Calculated properties

crystal	symmetry	case	method	remark	result	experiment
triclinic SnSiGeO6	P1	-	WC	doubtful	harmonic mean of the directional hole effective masses 3.735 mₑ	-
orthorhombic GeSc2S2Te2	Pmm2	at 0.5 GPa	PET-OMAD-S (machine-learned potential)	-	atomic volume 24.0 Å3/atom	-
Sr2RuAlO6	Fm-3m	-	BLYP	not the ground state	magnetic moment per atom 0.24 μ_B/atom	-
orthorhombic Sn2Mn3	Pnma	-0.75% (001) biaxial strain	HSE06	-	electronic density of states near the Fermi level (within about 0.4 eV) 0.353 states/eV per atom; spin polarization around the Fermi energy -11.23 %; maximum atom-resolved spin moment 4.348 μB	unstrained Sn2Mn3 (Pnma): ordered moment = 2.3 μB (powder, for Mn, neutron diffraction at low temperature)